PaBr4 (I41/amd): calculated and measured properties

Formation energy. Calculations give -1.684 eV/atom with r²SCAN+rVV10 and -1.715 eV/atom with r²SCAN. In the lab it is -824 kJ/mol, or -1.708 eV/atom (formation enthalpy, 298 K), -197 kcal/mol, or -1.709 eV/atom (formation enthalpy, single crystal, 298 K) and -826 kJ/mol, or -1.71 eV/atom (formation enthalpy, 298 K).

Lattice constant c. Calculations give 7.931 Å with GGA-PBEsol. Experiment gives 7.957 Å (diffraction).

Lattice constant a. Calculations give 8.757 Å with GGA-PBEsol. Measurements give 8.824 Å (diffraction).